formula; space group; system; functional; result
Li10BaLa4Al4SiO20; I-42m, no. 121; -; an estimate of Ce³⁺'s light (PBEsol ΔSCF and a learned potential's force constants); "estimated Stokes shift of Ce³⁺ 0.22 eV; estimated width of each of Ce³⁺'s two emission bands at 300 K 194 meV"
BaSi4O9; C2/m, no. 12; -; DFT-r2SCAN; net magnetic moment 0.00 μB/atom
KTh2O2; I4/mmm, no. 139; -; r2SCAN+rVV10; formation energy -2.00 eV/atom
Cu3SeCl2(010) slab; Imm2, no. 44; slab: large; DFT-r2SCAN; "adsorption energy of O by r2SCAN 2.12 eV; adsorption energy of OOH by r2SCAN 4.21 eV; adsorption energy of O less that of OOH by r2SCAN -2.09 eV"
CaGa4O7; C2/c; -; DFT-HSE06; "theoretical least direct gap 4.45 eV; theoretical band gap with spin-orbit coupling 4.45 eV; density 4.38 g/cm³; energy above competing phases -21 meV/atom"
CsSc13Hf6S32; P2/m, no. 10; -; r2SCAN+rVV10; formation energy -2.04 eV/atom
YNiGe; Pnma; -; DFT-r2SCAN; net magnetic moment 0.00 μB/atom
tetragonal Ni12P5(321) slab; -; NM calculation; DFT-r2SCAN; surface energy 1.56 J/m2
Ni2MoO6; P-31m, no. 162; -; r2SCAN+U; volume 9.7 Å³/atom
V4Cr2Tc3; P-3m1, no. 164; -; DFT-r2SCAN; "density 8.28 g/cm³; cohesive energy 5.22 eV/atom; states at Fermi level 0.618 per eV per atom"
LiZn8Zr9N18; P3m1, no. 156; -; DFT-r2SCAN; "density 6.02 g/cm³; energy above competing phases 46 meV/atom; cohesive energy 5.30 eV/atom; states at Fermi level 0.24 per eV per atom"
LiPd2ScSe2; I-42d; -; DFT-r2SCAN; bulk modulus 82 GPa